Simulation summary

1. orthorhombic perovskite NdRhO3, T/K = 600: r²SCAN lattice thermal conductivity (a) 4.0 W/(m K), lattice thermal conductivity (b) 3.5 W/(m K), lattice thermal conductivity (c) 3.5 W/(m K)
2. Gd2SiO5 (C2/c), at 600 K: r²SCAN lattice thermal conductivity (a) 1.8 W/(m K), lattice thermal conductivity (b) 1.7 W/(m K), lattice thermal conductivity (c) 1.8 W/(m K)
3. Be3Mn4Si3O12S (P-43n), at 300 K: r²SCAN+U lattice thermal conductivity 13 W/(m K), isotopically pure lattice thermal conductivity 13 W/(m K), lattice thermal conductivity in 100 nm grains 5.4 W/(m K), lattice thermal diffusivity 6.0 mm²/s, isochoric heat capacity 2.18 MJ/(m³ K), heat capacity weighted anharmonic linewidth percent of frequency 1.1
4. CaFe2PN (Cmcm), T/K = 300: r²SCAN (remark: metallic, and in good metals electrons carry most of the heat; the lattice part leaves out scattering by electrons, so may be too high) lattice thermal conductivity 16 W/(m K), isotopically pure lattice thermal conductivity 16 W/(m K), lattice thermal conductivity in 100 nm grains 9.4 W/(m K), lattice thermal diffusivity 6.1 mm²/s, isochoric heat capacity 2.61 MJ/(m³ K), heat capacity weighted anharmonic linewidth percent of frequency 0.76
5. BaTa2O6 (barium metatantalate) (C2/m), T/K = 600: r²SCAN lattice thermal conductivity 2.5 W/(m K), isotopically pure lattice thermal conductivity 2.6 W/(m K), lattice thermal conductivity in 100 nm grains 2.0 W/(m K), lattice thermal diffusivity 1.0 mm²/s, isochoric heat capacity 2.44 MJ/(m³ K), heat capacity weighted anharmonic linewidth percent of frequency 5.2
6. SmMnSbO (P4/nmm), at 300 K: r²SCAN lattice thermal conductivity 5.9 W/(m K), isotopically pure lattice thermal conductivity 5.9 W/(m K), lattice thermal conductivity in 100 nm grains 3.9 W/(m K), lattice thermal diffusivity 3.2 mm²/s, isochoric heat capacity 1.85 MJ/(m³ K), heat capacity weighted anharmonic linewidth percent of frequency 1.2
7. Mg2GaO2(BO3) (Pbam), T/K = 300: r²SCAN lattice thermal conductivity (a) 8.1 W/(m K), lattice thermal conductivity (b) 7.8 W/(m K), lattice thermal conductivity (c) 19 W/(m K)
8. Cu2SnS3 (dicopper tin trisulfide) (Cmc2_1), T/K = 300: r²SCAN lattice thermal conductivity (a) 6.9 W/(m K), lattice thermal conductivity (b) 6.7 W/(m K), lattice thermal conductivity (c) 7.6 W/(m K); vs experiment: Cu2SnS3 (Cc): thermal conductivity 2.38 W/(m K) (polycrystal, 94% dense, 323 K, less the electrons' part, laser flash); Cu2SnS3 (phase not stated): thermal conductivity 2.8 W/(m K) (sample with excess chalcogen)
9. LaAsO4 (lanthanum arsenate) (I4_1/a), T/K = 600: r²SCAN lattice thermal conductivity (a) 3.6 W/(m K), lattice thermal conductivity (b) 3.6 W/(m K), lattice thermal conductivity (c) 2.7 W/(m K)
10. infinite-layer SrCuO2 (P4/mmm), T/K = 600: r²SCAN lattice thermal conductivity 4.6 W/(m K), isotopically pure lattice thermal conductivity 4.6 W/(m K), lattice thermal conductivity in 100 nm grains 3.7 W/(m K), lattice thermal diffusivity 1.5 mm²/s, isochoric heat capacity 3.02 MJ/(m³ K), heat capacity weighted anharmonic linewidth percent of frequency 5.6
11. Ba2CaSe3 (P-3m1), T/K = 300: r²SCAN+rVV10 lattice thermal conductivity (a) 3.9 W/(m K), lattice thermal conductivity (b) 3.9 W/(m K), lattice thermal conductivity (c) 3.9 W/(m K)
12. SiAsTe3 (R-3), T/K = 300: r²SCAN+rVV10 lattice thermal conductivity 1.7 W/(m K), isotopically pure lattice thermal conductivity 1.7 W/(m K), lattice thermal conductivity in 100 nm grains 1.2 W/(m K), lattice thermal diffusivity 1.3 mm²/s, isochoric heat capacity 1.31 MJ/(m³ K), heat capacity weighted anharmonic linewidth percent of frequency 4.4